At the PET-OMAD-S+D3(BJ) (machine-learned potential) level, C4HN5 [#14] (+1% uniaxial strain along [100]) shows a volume per atom of 12 Å^3/atom. Measurements on unstrained C4HN5 (P21/c) find a volume of 12.72 Å³/atom (200 K, diffraction).
At the HSE06 level, VMoCu14 [#44] (on the lattice of VMoNi14) shows a total magnetic moment per atom of 0.2 μ_B/atom.
At the HSE06 level, ordered Mg0.5Zn0.5Te [#31] (+2% uniaxial strain along [100]) shows a calculated minimum vertical band gap of 2.520 eV, a strain energy of 1.790 meV per atom and a uniaxial tensile stress (negative in compression) of 0.970 GPa.
At the mBEEF level, ordered Zn0.2Hg0.8Se0.4Te0.6 [#8] (remark: doubtful: it includes the strain energy of another functional's geometry) shows an E_f of -0.3 eV per atom.
At the SevenNet-l3i5 (machine-learned potential) level, Zr2Mo2CN3 [#44] (+0.5% uniaxial strain along [010]) shows a volume per atom of 12 Å^3/atom.
According to LDA, Ba2PdTe [#166] has a hole effective mass (harmonic mean over directions) of 0.146 m_0, a Voigt–Reuss–Hill shear modulus of 15.82 GPa, a VRH Young's modulus of 41.55 GPa, an elastic stiffness c11 of 57.57 GPa and an elastic stiffness c12 of 22.60 GPa.
At the PET-OMat-S (machine-learned potential) level, VNi3Se4 [Ima2] shows a volume per atom of 19 Å^3/atom.
According to AM05, Ru6Ge2Si [P-62m] has a density of states within about 0.2 eV of the Fermi energy of 1.242 states/eV per atom.
According to PBEsol, blue gold (AuIn2) has a ρ_calc of 10.14 g/cm3, a mean NN distance of 2.830 Å, an a-axis lattice constant of 6.537 Å and an In-site bond length averaged over the 4 nearest neighbours of 2.830 Å. Experimentally, it has a density of 10.3 g/cm³ and a = 6.515 Å (fluorite type).
At the mTASK level, CaSc2FeSe6 [R-3] shows a density of states within about 0.2 eV of the Fermi energy of 0.529 states/eV per atom, a spin polarisation of the electronic states near the Fermi level of 15.45 % and a maximum local spin moment of 3.940 μ_B.
According to LDA, Rb2Na2AuBr2Cl [#10] has an E_f of -1.4 eV per atom.
According to r2SCAN, FePtF6 [#148] has a ρ_calc of 5.986 g/cm3, a mean NN distance of 1.963 Å, an a-axis lattice constant of 5.017 Å, a lattice constant c of 13.93 Å and a Pt-site bond length averaged over the 6 nearest neighbours of 2.019 Å.
At the vdW-DF2 level, CF4 [#15] shows a volume per atom of 12 Å^3/atom. As measured, CF4 (C2/c) has a volume of 13.32 Å³/atom (diffraction).
According to PBEsol, ordered Sb0.5P3.5Al3 [#160] has a calculated energy gap of 0.0 eV.
At the LDA level, PbSnTe2 [P-1] (P-1 order) (remark: doubtful: it includes the strain energy of another functional's geometry) shows an E_f of -0.3 eV per atom.
At the rVV10 level, C6H3I2NTe3 [#2] shows a volume per atom of 20 Å^3/atom.
According to PBEsol, Co5Ru4 [#139] (on the lattice of Co5Pt4) has a total magnetic moment per atom of 0.6 μ_B/atom.
At the PBEsol level, TiTaCu5Pt [#25] (-3.6% biaxial strain in the (001) plane) shows a volume per atom of 13 Å^3/atom.
According to MACE-MPA-0 (machine-learned potential), In2AlAs2Sb [#164] (-1% biaxial strain in the (0001) plane) has a strain energy of 1.081 meV per atom and an average in-plane stress (tensile positive) of -0.736 GPa.
According to MACE-MPA-0+D3(BJ) (machine-learned potential), Ag3AsO3 [R3c] (-0.75% biaxial strain in the (0001) plane) has a strain energy of 0.458 meV per atom and an average in-plane stress (tensile positive) of -0.727 GPa.
According to r²SCAN+D3(BJ)-ATM, 6R-TaSe2 [R3m] (at 4.5 GPa) has a volume per atom of 20 Å^3/atom. In the lab, TaSe2 (P63/mmc) at ambient pressure shows a volume of 21.75 Å³/atom (diffraction).
At the BKS (force field) level, SiO2 [I41/amd] shows an energy relative to the C2/m phase of -115.8 meV per atom.
According to rVV10, Sr3In2O4Te2 [#166] has a density of states within about 0.4 eV of the Fermi energy of 0.255 states/eV per atom.
At the PET-MAD-S 1.6 (machine-learned potential) level, Y2ScBN4 [I-4m2] (remark: without LO-TO splitting) shows a highest Γ-point phonon frequency of 830 cm-1.